Calculated properties

Al2FeLa3O9 [No. 65], ε_biax = +1.5% in the (001) plane; DFT (PBEsol); spin polarization P close to the Fermi level: -34.86 %; avg. in-plane stress (+ = tension): 1.950 GPa
Fe3NiN [Pm-3m], -1.5% uniaxial strain along [110]; DFT (PBEsol); spin polarization P close to the Fermi level: -42.11 %; largest local spin magnetic moment μ_spin: 2.279 Bohr magnetons; strain energy E_s: 1.630 meV per atom; uniaxial tensile stress (negative in compression): -2.790 GPa
CoFeMn [No. 107]; DFT (PBEsol) (remark: doubtful); spin polarization P close to the Fermi level: 46.44 %
Fe5NiO8 [No. 166], (0001) in-plane biaxial strain of +1%, no out-of-plane cell relaxation; DFT (PBE) (remark: not the ground state); spin polarization P close to the Fermi level: -21.00 %; largest local spin magnetic moment μ_spin: 3.845 Bohr magnetons; avg. in-plane stress (+ = tension): 2.617 GPa
Sb2TaMoO8 [I-4]; AM05 (remark: doubtful: the average over energy may be far from the value at the Fermi level itself, and can even change the other way); spin polarization P close to the Fermi level: 37.84 %
Co2O4Si [No. 227]; DFT (PBE); spin polarization P close to the Fermi level: -99.53 %; largest local spin magnetic moment μ_spin: 2.552 Bohr magnetons [measured: Co2O4Si (olivine, Pnma): ordered moment 3.3 μB (for Co, neutron diffraction)]
L12 MnPt3 [Pm-3m]; PW91; spin polarization P close to the Fermi level: 26.85 %; largest local spin magnetic moment μ_spin: 3.767 Bohr magnetons [measured: ordered moment 3.6 μB (for Mn, 77 K, neutron diffraction with magnetization)]
N2VZr [No. 123]; DFT (PBE) (remark: doubtful); spin polarization P close to the Fermi level: 43.13 %; largest local spin magnetic moment μ_spin: 1.088 Bohr magnetons
cubic O3SrV [No. 221]; DFT (PBEsol) (remark: doubtful: the k-mesh, or the interpolation on it, may be too coarse); spin polarization P close to the Fermi level: 12.02 %; largest local spin magnetic moment μ_spin: 0.293 Bohr magnetons
Mn2S2Se, 2D sheet; DFT (PBEsol) (remark: doubtful: the average over energy may be far from the value at the Fermi level itself, and can even change the other way); spin polarization P close to the Fermi level: 84.67 %
Ba2MnMoSe6 [No. 87]; DFT (PBEsol) (remark: not the ground state; doubtful); spin polarization P close to the Fermi level: -52.37 %
CoFe4 [No. 69]; DFT (PBEsol); spin polarization P close to the Fermi level: 7.33 %; largest local spin magnetic moment μ_spin: 2.476 Bohr magnetons
VAlO3 [R32]; AM05; spin polarization P close to the Fermi level: 99.98 %; largest local spin magnetic moment μ_spin: 1.822 Bohr magnetons
Hf2VN3 [I4/mmm]; DFT (PBE); spin polarization P close to the Fermi level: 23.44 %; largest local spin magnetic moment μ_spin: 1.228 Bohr magnetons
EuN2Sn [No. 156], ε_biax = +0.8% in the (0001) plane; DFT (r2SCAN) (remark: doubtful); spin polarization P close to the Fermi level: 82.06 %
CoGaW2 [No. 225], constrained to the Fe2CoGa lattice; DFT (PBE); spin polarization P close to the Fermi level: -50.13 %
Fe3GaO [No. 221]; DFT (PBEsol); spin polarization P close to the Fermi level: -59.26 %; largest local spin magnetic moment μ_spin: 1.795 Bohr magnetons
ordered Hf0.5Ti0.5Mo0.5W0.5O4 [No. 47]; DFT (PBE); spin polarization P close to the Fermi level: 33.67 %; largest local spin magnetic moment μ_spin: 1.422 Bohr magnetons
ErSi2 [No. 191], uniaxial [0001] strain of +2%; DFT (PBEsol); spin polarization P close to the Fermi level: -83.37 %; largest local spin magnetic moment μ_spin: 2.392 Bohr magnetons; uniaxial tensile stress (negative in compression): 0.641 GPa
VSiC2 [P-4m2]; DFT (r2SCAN) (remark: doubtful); spin polarization P close to the Fermi level: 96.65 %
BCRu [No. 187]; DFT (PBE) (remark: not the ground state); spin polarization P close to the Fermi level: -5.65 %; largest local spin magnetic moment μ_spin: 0.834 Bohr magnetons
Bi2FeO6Ru [No. 146], ε_biax = -3% in the (11-20) plane; DFT (PBEsol) (remark: doubtful); spin polarization P close to the Fermi level: 18.08 %
Ruddlesden-Popper CoLa2O4 [No. 139]; DFT (PBE) (remark: doubtful); spin polarization P close to the Fermi level: -61.92 %
CrO6SnSr2 [No. 225]; LDA+U (remark: doubtful: the smearing may have much effect on the result); spin polarization P close to the Fermi level: 79.04 %